Calculations on AgAu5Pd6 (#10) with EAM (force field) yield a volume of 15.8 Å³/atom. With HSE, we obtain for RhFeSrP2 (#119) a volume of 17.2 Å³/atom. When GaNb3 (Pm-3n) is measured, the volume is 17.21 Å³/atom (diffraction). With r²SCAN, we obtain for A15 GaNb3 (#223) a volume of 17.2 Å³/atom. Calculations on Sn4AgMg5 (#123) with PET-OMAD-S (machine-learned potential) yield a volume of 22.0 Å³/atom. Calculations on SrCaZnAs2 (Cmc21) with GGA-PBEsol yield a volume of 24.3 Å³/atom. Calculations on In3Ga3PAs5 (R3) with rSCAN yield a volume of 25.1 Å³/atom. Calculations on NiFe5 (#12) with GGA-PBEsol (remark: not the ground state) yield a volume of 10.0 Å³/atom. With r²SCAN, we obtain for Al2Co16Nb5Ti (#69) a volume of 12.0 Å³/atom. Calculations on FeAuZn (P4/nmm) with GGA-PBEsol yield a volume of 13.8 Å³/atom. With PET-OMat-S (machine-learned potential), we obtain for Al3Cu2NiY3 (#189) a volume of 18.9 Å³/atom. With HSEsol, we obtain for Ga3Cd2ZnV (#12) a volume of 17.2 Å³/atom. With PET-OMAD-S (machine-learned potential), we obtain for PbMg4Ba4Ge3 (#107) a volume of 29.2 Å³/atom. Calculations on Zn2Au2Ti (#63) with PET-OMAD-S (machine-learned potential) yield a volume of 15.5 Å³/atom. With r2SCAN+D3(BJ), we obtain for SnMgAt4 (#12) a volume of 40.9 Å³/atom. Calculations on Sn2MgCa2BaO8 (#147) with HSE yield a volume of 14.6 Å³/atom. With r²SCAN, we obtain for AgCaSr (#12) a volume of 35.5 Å³/atom.